compound & space group & case & functional & remark & result & experimental value \\
\hline
Au$_{5}$Sn & R32, No. 155 & biaxially strained by -0.8% in the (10$\bar{1}$0) plane & PBEsol & - & volume 17.8 Å³/atom & unstrained Au5Sn (R32): volume = 17.88 Å³/atom (diffraction) \\
cesium tetrachloromercurate & P2$_{1}$, No. 4 & biaxially strained by +0.8% in the (010) plane & GLLB-SC & doubtful & hole mass (harmonic mean over directions) 1.669 m_e & - \\
rock-salt GeC & Fm-3m & - & PET-OMat-S (machine-learned potential) & - & volume 10.5 Å³/atom & - \\
FeBiSbTe$_{4}$ & - & atomically thin sheet & LDA & - & work function 4.58 eV & - \\
rock-salt silver chloride & - & sheared by +1.5% between the [001] and [110] axes & GFN1-xTB (tight binding) & - & energy relative to the unstrained cell 0.033 meV/atom; shear stress 0.043 GPa & - \\
SiO2 & P6422 & - & PBE & - & volume 13.9 Å³/atom & volume = 13.23 Å³/atom (diffraction) \\
hexagonal GST-147 & - & - & rev-vdW-DF2 & doubtful: the gap is so narrow that the bands may be crossed or inverted & computed band gap 0.12 eV & GeSb4Te7 (amorphous): optical gap = 0.5 eV (film, optical transmission) \\
K2GeF6 & P-3m1 & +1.5% uniaxial strain along [0001], other dimensions held & PBEsol & without LO-TO splitting & highest zone-center phonon 580 cm-1 & unstrained K2GeF6 (P-3m1): highest zone-centre phonon = 630 cm⁻¹ (powder, Raman) \\
mohite (dicopper tin trisulfide) & - & biaxially strained by -1.6% in the (100) plane & PBEsol & - & longest distance from Sn to its first shell of neighbours 2.501 Å; strain normal to the (100) plane 1.276 % & - \\
YbC$_{6}$ & P6$_{3}$/mmc, No. 194 & biaxially strained by -1.5% in the (0001) plane & PBEsol & without LO-TO splitting & highest zone-center phonon 1584 cm-1 & unstrained YbC6 (stage-1 graphite intercalation compound, P63/mmc): highest zone-centre phonon = 1515 cm⁻¹ (300 K, micro-Raman) \\
ScGa$_{2}$In$_{3}$N$_{6}$ & C2/m, No. 12 & +3% axial strain in the [001] direction & WC & - & computed smallest direct gap 1.198 eV & - \\
Tc2Al & I4/mmm & -2.25% uniaxial strain along [001] & PBE & - & density of states within about 0.2 eV of the Fermi level 0.547 states/eV per atom; mean Fermi velocity 4.401 10⁵ m/s & - \\
Lu$_{2}$Bi$_{2}$AsCl & P3m1, No. 156 & at 4 gigapascals & PBE+D3(BJ) & - & volume 25.1 Å³/atom & - \\
GeSi$_{3}$ & P2$_{1}$/m, No. 11 & at 1.5 gigapascals & GW (G₀W₀@PBE) & - & computed band gap 0.75 eV & - \\
rock-salt ScSe & Fm-3m & +1.6% uniaxial strain along [111] & PBE & without LO-TO splitting & highest zone-center phonon 226 cm-1 & - \\
NbW2C2N & P3m1 & +1% biaxial strain in the (0001) plane & LDA & - & density of states within about 0.2 eV of the Fermi level 0.230 states/eV per atom; energy relative to the unstrained cell 5.299 meV/atom; mean in-plane stress, positive in tension 8.313 GPa & - \\